Compound  Symmetry  Case  Method  Remark  Result  lab value
Pb3CdS4  R-3m  -  DFT-HSE06  -  formation energy from the elements -0.58 eV/atom  -
Ag5Sn  C2  (100) in-plane biaxial strain of -2%  PET-MAD-S 1.6 (machine-learned potential)  without LO-TO splitting  ω_max(Γ) 166 cm-1  -
ordered Mg0.25Zn0.75S0.75Se0.25  Amm2  -  SevenNet-l3i5 (machine-learned potential)  -  formation energy from the elements -0.94 eV/atom  -
CsCl-type VRu  -  +3% strain applied along the [111] axis  optB88-vdW  -  N(E) within ~0.2 eV of EF 1.783 states/eV per atom; Fermi velocity averaged over the Fermi surface 2.859 10⁵ m/s; energy difference ΔE with respect to the unstrained lattice 9.017 meV atom⁻¹; uniaxial tensile stress (negative in compression) 6.581 GPa  -
KHfTe2  R3m  -  r2SCAN+SOC  -  N(E) within ~0.4 eV of EF 0.484 states/eV per atom  -
Rb2AuCl  R-3m  -  GAM  -  incompressibility 13 GPa  -
ordered Hf0.75Zr0.25  P-6m2  -  DFT-HSE06  -  Debye temperature ΘD from the average sound velocity 280.0 K  -
ScSe2  C2/m  -  DFT-PBEsol  -  atomic volume 20.5 A^3/atom  -
Ca8ZnAg3  P422  -  DFT-PBEsol  -  N(E) within ~0.4 eV of EF 0.798 states/eV per atom; highest Gamma-point phonon wavenumber of the calculated cell 179.3 cm-1  -
CaPd2AsP3  Imm2  (001) in-plane biaxial strain of +2.4%  DFT-PBEsol  -  energy difference ΔE with respect to the unstrained lattice 13.05 meV atom⁻¹; mean in-plane stress σ∥ (positive = tensile) 4.243 GPa  -
La2Pd2Si  Immm  -  WC  doubtful: the average over energy may be far from the value at the Fermi level itself, and can even change the other way  N(E) within ~0.2 eV of EF 0.462 states/eV per atom  -
MnCo7  P4/mmm  -  DFT-PBEsol  -  incompressibility 205 GPa  -
NiAs-type barium monoxide  P6_3/mmc  -  PET-OMat-S (machine-learned potential)  without LO-TO splitting  ω_max(Γ) 410 cm-1  BaO (Fm-3m): highest zone-centre phonon = 146 cm⁻¹ (infrared TO mode)
ordered GaP0.25As0.5Sb0.25  P-4m2  -  DFT-PBEsol  -  mh* (harmonic average over directions) 0.066 m_e; Voigt–Reuss–Hill shear modulus 40.92 GPa; polycrystalline Young's modulus (Hill) 102.1 GPa; C11 130.3 GPa; C12 24.22 GPa  -
AgZn2AlS4  I-42m  -  r2SCAN+D3(BJ)  -  εs 8.1  -
Ti2GaN  R3m  -  optB88-vdW  doubtful: it includes the strain energy of another functional's geometry  formation energy from the elements -1.28 eV/atom  -